Calculated properties

At the PET-OMat-S (machine-learned potential) level, a neutral C vacancy in CrFe<sub>2</sub>GaC (space group #123) (30-atom cell, from the pure elements) shows an E<sub>form</sub> of 0.58 eV.
At the r2SCAN meta-GGA level, Ba<sub>2</sub>ZnTe<sub>2</sub>F<sub>2</sub> (space group #115) shows a theoretical largest eigenvalue gap in the neighborhood of the Fermi level of 1.952 eV and a theoretical HOMO-LUMO energy gap ΔE<sub>HL</sub> of 1.952 eV.
At the DFT (PBEsol) level, A15 Nb3Ge (space group Pm-3n) shows a D(E) averaged from about 0.4 eV below to about 0.4 eV above E<sub>F</sub> of 1.102 states/eV per atom.
At the r2SCAN meta-GGA level, I substituting for Te (12-fold site) in Pd20Te7 (space group R-3) (1 in 14) shows an a-axis length of 11.97 Å, a lattice parameter c of 11.24 Å, a mean dopant–neighbour distance over the 12 closest atoms of 2.963 Å and a volume change per atom of 0.078 %.
At the DFT-LDA level, SrCu<sub>2</sub>In<sub>5</sub> (0 0 1) (space group #12) (8.1 Å film) shows a vacuum work function of 4.18 eV.
According to PET-OMat-S (machine-learned potential), a neutral Pt interstitial in Ir<sub>2</sub>Pt<sub>6</sub>GeSi<sub>7</sub> (space group #6) (32-atom cell, from the pure elements) has an E<sub>form</sub> of 1.87 eV.
At the r2SCAN meta-GGA level, a Fe-on-Ge substitution in Zr<sub>4</sub>Co<sub>7</sub>Ge<sub>6</sub> (space group #229) (1 in 12) shows a ΔE<sub>sub</sub> of 1.66 eV.
At the HSEsol level, Mn<sub>3</sub>Pt (3 1 1) (space group #221) (5.4 Å film) (remark: doubtful: the result may owe much to the strain of another method's geometry) shows a magnetic moment of 3.21 μ_B/atom.
According to DFT (PBEsol), NaSr<sub>2</sub>LaS<sub>4</sub> (space group #10) has a theoretical largest eigenvalue gap in the neighborhood of the Fermi level of 1.641 eV and a theoretical HOMO-LUMO energy gap ΔE<sub>HL</sub> of 1.641 eV.
According to r2SCAN meta-GGA, a neutral Ga vacancy (next to 1 Ga, 2 Ir and 2 Rh) in La<sub>2</sub>IrRh<sub>3</sub>Ga<sub>4</sub> (space group #115) (30-atom cell) has a mean outward displacement of first-shell atoms from the defect site of -0.148 Å and a largest atomic shift in the host crystal of 0.234 Å.
At the DD-r2SCANH level, HgO (space group #154) shows a theoretical largest eigenvalue gap in the neighborhood of the Fermi level of 2.780 eV and a theoretical HOMO-LUMO energy gap ΔE<sub>HL</sub> of 2.780 eV. Measurements on HgO (Pnma) find a band gap of 2.19 eV (powder, photoconductivity).
According to HSE06 hybrid DFT, Sr<sub>2</sub>CdTeO<sub>6</sub> (0 1 0) (space group #12) (5.7 Å film) has a theoretical minimum direct energy gap of 2.676 eV. In experiments on bulk Sr2CdTeO6 (P21/c), the band gap is 3.8 eV (powder, diffuse reflectance).
At the r2SCAN+D3(BJ)-ATM level, neutral N at an interstitial site in Hf<sub>4</sub>O (space group #148) (30-atom cell) shows a theoretical HOMO-LUMO energy gap ΔE<sub>HL</sub> of 0.000 eV.
At the HSE06 hybrid DFT level, Mn<sub>3</sub>PtS<sub>8</sub> (space group #166) shows a theoretical E<sub>g</sub> of 0.40 eV.
At the TM level, VMoS<sub>2</sub>Te<sub>2</sub> (space group #8) shows a D(E) averaged from about 0.4 eV below to about 0.4 eV above E<sub>F</sub> of 0.299 states/eV per atom, a spin polarisation near the Fermi level of -34.25 % and a max. atomic spin moment m<sub>s</sub> of 0.759 μB.
According to HSE06 hybrid DFT, a neutral Ba vacancy in Ba<sub>2</sub>As (space group #225) (24-atom cell) has a D(E) averaged from about 0.4 eV below to about 0.4 eV above E<sub>F</sub> of 0.532 states/eV per atom.
At the r2SCAN meta-GGA level, TiW<sub>2</sub>NbO<sub>8</sub> (0 1 0) (space group #35) (6.9 Å film) shows a vacuum work function of 5.03 eV.
At the DFT-LDA level, a Se-on-S substitution in NaScS<sub>2</sub> (space group #166) (1 in 14) shows a theoretical largest eigenvalue gap in the neighborhood of the Fermi level of 1.549 eV and a theoretical HOMO-LUMO energy gap ΔE<sub>HL</sub> of 1.549 eV.
According to HSE12s, Fe<sub>5</sub>Co (11-20) (space group #164) (7.9 Å film) (remark: doubtful: it includes the strain energy of another functional's geometry) has a γ<sub>surf</sub> of 1.90 J m⁻².
At the rev-vdW-DF2 level, FeTi<sub>2</sub>Si<sub>2</sub> (space group #127) (remark: doubtful: it includes the strain energy of another functional's geometry) shows a formation energy from the elements of -0.67 eV per atom.
At the HSE06 hybrid DFT level, SrSbS<sub>2</sub>I (0 1 0) (space group #11) (13.1 Å film) shows an electron affinity of 2.90 eV.
At the SevenNet-0 (machine-learned potential) level, Y<sub>2</sub>BiSbO<sub>8</sub> (0 1 0) (space group #65) (10.8 Å film) shows a γ<sub>surf</sub> of 0.55 J m⁻².
At the r2SCAN+D3(BJ) level, a sheet of Hf4ZrSe8Te2 (space group Cm) (1 layer) shows an electron affinity of 4.97 eV.
According to HSE06 hybrid DFT, La<sub>3</sub>Fe<sub>2</sub>N<sub>3</sub>P<sub>2</sub> (space group #139) (remark: doubtful: it includes the strain energy of another functional's geometry) has a formation energy from the elements of -1.03 eV per atom.
According to r2SCAN meta-GGA, SrMg<sub>2</sub>Au<sub>4</sub>Al (space group #166) has an a-axis length of 4.523 Å and a lattice parameter c of 28.03 Å.
At the HSE06 hybrid DFT level, SrAg<sub>3</sub>Ga<sub>2</sub> (1 1 0) (space group #12) (4.1 Å film) (remark: doubtful: it includes the strain energy of another functional's geometry) shows a γ<sub>surf</sub> of 0.79 J m⁻².
At the WC level, InAl<sub>2</sub>AsSb<sub>2</sub> (0 1 0) (space group #44) (6.5 Å film) shows an IP of 4.94 eV.
According to HSEsol, K<sub>2</sub>BeO<sub>2</sub> (0 1 0) (space group #14) (11.5 Å film) has an electron affinity of 1.06 eV.
According to DFT (PBEsol), CsTbS<sub>2</sub> (11-20) (space group #166) (6.1 Å film) (remark: doubtful: the gap is so narrow that the bands may be crossed or inverted) has a theoretical E<sub>g</sub> of 0.03 eV.
According to rVV10, MgPbSe<sub>2</sub> (1 0 0) (space group #12) (4.0 Å film) has a theoretical E<sub>g</sub> of 1.97 eV.
According to DFT (PBEsol), a Bi-on-Zn substitution (site 2 of 3) in Zn<sub>3</sub>Mo<sub>2</sub>O<sub>9</sub> (space group #11) (1 in 6) (remark: doubtful: differences from other cells or methods may come from unequal k-meshes, smearings or other settings) has a max. atomic spin moment m<sub>s</sub> of 0.126 μB.
According to EAM (force field), TaWMo<sub>2</sub> (space group #71) has a lowest zone-center optical phonon frequency (negative if imaginary) of 136.9 cm-1.